| formula | space group | measured | method | result |
|---|---|---|---|---|
| orthorhombic GeNbPt | Pnma | a = 6.447, b = 3.927, c = 7.502 Å (powder XRD, on the paper's own axes) | r²SCAN | calculated density 12.46 g cm⁻³; mean nearest-neighbour distance 2.526 Å; length of lattice vector a 6.523 Å; lattice constant b 3.905 Å; unit-cell edge length c 7.551 Å; mean nearest-neighbour (NN) distance of niobium for a coordination number of 15 3.028 Å |
| monoclinic B8NbV7 | C2 | - | r²SCAN | calculated density 5.979 g cm⁻³; mean nearest-neighbour distance 2.026 Å; length of lattice vector a 4.275 Å; lattice constant b 16.29 Å; unit-cell edge length c 4.275 Å; conventional unit-cell parameter β 90.12 deg |
| rhombohedral Ge3NbTa4Ti | R3 | - | PBEsol | calculated density 11.39 g cm⁻³; mean nearest-neighbour distance 2.613 Å; length of lattice vector a 5.649 Å; mean nearest-neighbour (NN) distance of niobium for a coordination number of 6 2.701 Å; mean nearest-neighbour (NN) distance of tantalum for a coordination number of 6 2.708 Å |
| monoclinic NbS4V | C2/m | - | r²SCAN+D3(BJ) | calculated density 4.080 g cm⁻³; mean nearest-neighbour distance 2.400 Å; length of lattice vector a 24.63 Å; lattice constant b 3.271 Å; unit-cell edge length c 5.647 Å; conventional unit-cell parameter β 103.2 deg |